DFT results

monoclinic ZnCaCd2Mg2O6 [Cm, #8]; PBEsol; lowest q = 0 optical phonon frequency ν_opt (minus sign if imaginary): 63.26 cm^-1
rhombohedral ZnCdTe2 [R3m, #160]; bond-order (force field); lowest q = 0 optical phonon frequency ν_opt (minus sign if imaginary): 62.15 cm^-1
LaAgTi2O6 [P4/mmm]; MACE-MPA-0+D3(BJ) (machine-learned potential); lowest q = 0 optical phonon frequency ν_opt (minus sign if imaginary): 55.37 cm^-1
trigonal Al2GaSb3 [P3m1, #156]; PBEsol; lowest q = 0 optical phonon frequency ν_opt (minus sign if imaginary): 42.36 cm^-1
orthorhombic ZnNi2Ti [Pmmm, #47]; PBE; lowest q = 0 optical phonon frequency ν_opt (minus sign if imaginary): 151.8 cm^-1
cubic BaZrO3 [Pm-3m], at 4.5 GPa; PBE; lowest q = 0 optical phonon frequency ν_opt (minus sign if imaginary): 97.89 cm^-1; ε_∞ (isotropic average): 4.865; static refractive index n(0) averaged over directions: 2.206; Δn (n_e − n_o): 0.000 [lab value: BaZrO3 (Pm-3m) at ambient pressure: electronic permittivity 4]
tetragonal lutetium orthotantalate (LuTaO4) [P-4m2, #115]; r2SCAN; lowest q = 0 optical phonon frequency ν_opt (minus sign if imaginary): -166.6 cm^-1
rhombohedral InScY2N4 [R3m, #160]; PET-MAD-S 1.6+D3(BJ) (machine-learned potential); lowest q = 0 optical phonon frequency ν_opt (minus sign if imaginary): 97.35 cm^-1
cubic PbAsO3 [Fm-3m, #225], at p = 4 GPa; MACE-MPA-0 (machine-learned potential); lowest q = 0 optical phonon frequency ν_opt (minus sign if imaginary): -142.2 cm^-1
Li9Sn4 [P63/mmc]; MACE-MPA-0 (machine-learned potential); lowest q = 0 optical phonon frequency ν_opt (minus sign if imaginary): 22.94 cm^-1
trigonal ZnMgSSe [P3m1, #156]; CHGNet 0.3.0+D3(BJ) (machine-learned potential); lowest q = 0 optical phonon frequency ν_opt (minus sign if imaginary): 54.42 cm^-1
orthorhombic TiZrHf2O8 [Cmmm, #65], ε_biax = -2.4% in the (010) plane; PBEsol; lowest q = 0 optical phonon frequency ν_opt (minus sign if imaginary): 69.94 cm^-1; ε_∞ (isotropic average): 5.497; static refractive index n(0) averaged over directions: 2.345
rutile titanium(IV) oxide, at p = 5 GPa; PBE; lowest q = 0 optical phonon frequency ν_opt (minus sign if imaginary): 70.46 cm^-1; ε_∞ (isotropic average): 7.903; static refractive index n(0) averaged over directions: 2.811 [lab value: TiO2 (rutile, P42/mnm) at ambient pressure: electronic permittivity 7.37 (weighted mean over directions), refractive index 2.616 (at 589 nm, lower of two principal indices)]
Pb4TeSe3 [Pm-3m], -1.2% uniaxial strain along [111]; PBEsol; lowest q = 0 optical phonon frequency ν_opt (minus sign if imaginary): 10.97 cm^-1
orthorhombic titanium monosilicide (TiSi) [Cmmm, #65], ε_[100] = +1%, uniaxial; LDA; lowest q = 0 optical phonon frequency ν_opt (minus sign if imaginary): 145.8 cm^-1
TaNbN2 [P3m1]; PET-OMat-S (machine-learned potential); lowest q = 0 optical phonon frequency ν_opt (minus sign if imaginary): 77.59 cm^-1
tetragonal yttrium monoaluminate (YAlO3) [I4/mcm, #140]; PBE; lowest q = 0 optical phonon frequency ν_opt (minus sign if imaginary): -174.5 cm^-1
cuprite red copper oxide, [001], [110] shear strain component = +4.5%; rigid-ion Morse (force field); lowest q = 0 optical phonon frequency ν_opt (minus sign if imaginary): -39.39 cm^-1
cubic NbZrSrLiO6 [F-43m, #216]; PBEsol; lowest q = 0 optical phonon frequency ν_opt (minus sign if imaginary): -207.9 cm^-1
tetragonal Sn2AgMg2 [I41/amd, #141]; SevenNet-0 (machine-learned potential) (remark: doubtful: it relaxed to a cell whose proportions differ from the given one's by over 8%); lowest q = 0 optical phonon frequency ν_opt (minus sign if imaginary): 19.39 cm^-1
w-BN [P63mc]; PBE; lowest q = 0 optical phonon frequency ν_opt (minus sign if imaginary): 471.7 cm^-1; ε_∞ (isotropic average): 4.623; static refractive index n(0) averaged over directions: 2.150; Δn (n_e − n_o): 0.037 [lab value: BN (cubic): electronic permittivity 4.5 (polycrystal, 298 K, hot-pressed compact of crystallites, infrared reflectivity oscillator analysis); BN (cubic, F-43m): refractive index 2.12; BN (hexagonal layered (hBN), P63/mmc): size of the birefringence 0.9 (single crystal, at 250 nm, optically negative, imaging spectroscopic ellipsometry)]
orthorhombic CuSnCdO3 [Pmm2, #25]; MACE-MPA-0 (machine-learned potential); lowest q = 0 optical phonon frequency ν_opt (minus sign if imaginary): 29.48 cm^-1
rhombohedral Al2BiScO6 [R3, #146], ε_[0001] = -0.8%, uniaxial; PBE; lowest q = 0 optical phonon frequency ν_opt (minus sign if imaginary): 124.8 cm^-1; ε_∞ (isotropic average): 5.268; static refractive index n(0) averaged over directions: 2.295; Δn (n_e − n_o): -0.021
MgZnO2 [R-3m], +2.4% biaxial strain in the (0001) plane; MACE-MPA-0 (machine-learned potential); lowest q = 0 optical phonon frequency ν_opt (minus sign if imaginary): 144.1 cm^-1
CdI2-type stannic selenide; r2SCAN+rVV10; lowest q = 0 optical phonon frequency ν_opt (minus sign if imaginary): 123.3 cm^-1
trigonal Al3GaN4 [P3m1, #156], +1.6% [0001] uniaxial strain, lateral dimensions fixed; PET-MAD-S 1.6+D3(BJ) (machine-learned potential); lowest q = 0 optical phonon frequency ν_opt (minus sign if imaginary): 134.7 cm^-1
alpha-lithium metagallate; PET-OMat-S (machine-learned potential); lowest q = 0 optical phonon frequency ν_opt (minus sign if imaginary): 177.1 cm^-1
tetragonal Sr2BaGe3O9 [P4/mmm, #123]; MACE-MPA-0 (machine-learned potential); lowest q = 0 optical phonon frequency ν_opt (minus sign if imaginary): 101.9 cm^-1
orthorhombic Ag5PS4Cl2 [Amm2, #38], [001], [100] shear strain component = +2.25%; PBEsol; lowest q = 0 optical phonon frequency ν_opt (minus sign if imaginary): 22.89 cm^-1; ε_∞ (isotropic average): 7.000; static refractive index n(0) averaged over directions: 2.646
orthorhombic GaIn2PSb2 [Imm2, #44]; PBE; lowest q = 0 optical phonon frequency ν_opt (minus sign if imaginary): 41.15 cm^-1
tetragonal InScN2 [P4/mmm, #123], +3% [001] uniaxial strain, lateral dimensions fixed; PBE+D3(BJ)-ATM; lowest q = 0 optical phonon frequency ν_opt (minus sign if imaginary): 110.0 cm^-1
Sn2CO2, freestanding sheet, +6% in-plane biaxial strain; r2SCAN; lowest q = 0 optical phonon frequency ν_opt (minus sign if imaginary): 123.8 cm^-1